Calculated properties

VSeS in Pm, on the lattice of TaSeS by HSE06+D3(BJ) -> theoretical band gap 0.00 eV
ZrPdGa in P6$_3$/mmc by HISS+SOC -> DOS within ~0.2 eV of E$_F$ 0.437 states/eV per atom
Ti4RuAu in P4/mmm, +3.6% uniaxial strain along [001] by DFT-r2SCAN (remark: doubtful) -> energy difference ΔE with respect to the unstrained lattice 7.481 meV atom⁻¹
Pd2Ni2SnGe in C2/m by DFT-PBEsol -> bulk modulus B 163 GPa
lonsdaleite Si by GFN1-xTB (tight binding) -> volume 22.0 A^3/atom [observed: Si (Fd-3m): volume = 20.02 Å³/atom (diffraction)]
AgSbS2 in Pnma, at 3 GPa by DFT-HSE06 -> volume 22.2 A^3/atom [observed: AgSbS2 (C2/c) at ambient pressure: volume = 23.17 Å³/atom (diffraction)]
Mg3Y2Co2 in Cmmm by PET-OMat-S (machine-learned potential) (remark: without LO-TO splitting) -> highest-frequency Γ mode without LO–TO splitting 246 cm^-1
NiAu2 in Cmcm by MACE-MPA-0 (machine-learned potential) -> G$_{VRH}$ 34.45 GPa, polycrystalline Young's modulus (Hill) 95.77 GPa, highest phonon frequency at q = 0 for the cell used in the calculation 158.5 cm^-1, energy relative to the I4/mmm ordering 39.77 meV atom⁻¹, ν (Hill average) 0.390, polycrystalline P-wave velocity 3.462 km s⁻¹
C$_4$Si in R3m, ε_[0001] = +2.4%, uniaxial by GFN1-xTB (tight binding) -> orientationally averaged effective hole mass (harmonic average) 0.930 m0
ordered Ba$_{1.5}$Sr$_{0.5}$PdO$_3$ in C2 by PBEsol+DMFT -> highest long-lived on-site d-electron moment in the paramagnetic (PM) phase 0.031 Bohr magnetons, largest instantaneous d-shell magnetic moment 0.832 Bohr magnetons
MnGeSe$_4$ in C2/m, spins antiparallel between neighbouring (110) planes by rVV10 -> volume 22.2 A^3/atom
VHfSe$_3$Te in Pm by rev-vdW-DF2 (remark: doubtful) -> spin polarization P close to the Fermi level 66.10 %
ordered TiNiGe$_{0.25}$Si$_{0.75}$ in Pm, ε_[100] = -1%, uniaxial by DFT-PBEsol -> unit-cell parameter a 6.058 Å, b 3.660 Å, c 6.997 Å, density ρ 6.242 g/cm^3, nearest-neighbor distance averaged over all atoms 2.385 Å, shortest bond length from Ti to its first coordination sphere 2.555 Å
CdPtSi in Pnma by TM -> ΔH$_f$ -0.40 eV/atom
Ti$_2$Ni$_4$ZnAl in P$\bar{3}$m1, ε_[1$\bar{1}$00] = -3.6%, uniaxial by HISS -> theoretical band gap 0.00 eV
Ti$_4$PtNiAl$_6$ in Imm2 by MACE-MPA-0 (machine-learned potential) -> G$_{VRH}$ 67.15 GPa, polycrystalline Young's modulus (Hill) 173.5 GPa, ν (Hill average) 0.292, polycrystalline P-wave velocity 6.432 km s⁻¹, speed of sound (shear waves, polycrystal) 3.486 km s⁻¹, θ$_D$ from elastic constants 467.5 K
MoTaS4 in P-6m2, -1.5% uniaxial strain along [0001] by r²SCAN+rVV10 -> theoretical band gap 0.00 eV
Hf$_3$Pd in Pm$\bar{3}$n by DFT-r2SCAN -> volume 19.6 A^3/atom
Ti3Mg in Pm-3m by DFT-r2SCAN -> minimum optical phonon frequency ω$_{min}$ at the Γ point (imaginary modes negative) 169.3 cm^-1
FeNi$_3$Pt$_4$ in I4/mmm by EAM (force field) -> G$_{VRH}$ 55.09 GPa, polycrystalline Young's modulus (Hill) 152.2 GPa, second-order elastic constant C$_{11}$ 303.5 GPa, second-order elastic constant C$_{12}$ 153.0 GPa, second-order elastic constant C$_{13}$ 196.0 GPa, second-order elastic constant C$_{33}$ 227.2 GPa
K2AcBiS4 in P2/m by DFT-HSE06 -> ΔH$_f$ -1.44 eV/atom
C$_7$H$_5$P in Pc, using the C$_7$H$_5$As cell parameters by optB88-vdW -> electron band mass 2.66 m0
Cs$_2$NiBrCl$_5$ in I4mm by DFT-HSE06 -> theoretical direct gap E$_g$,dir 1.853 eV
Pb2Sn2SeS3 in I4/mmm, on the lattice of Ca2Sn2SeS3 by DFT-r2SCAN -> nearest-neighbor distance averaged over all atoms 2.887 Å, Pb-site bond length averaged over the 6 nearest neighbours 2.913 Å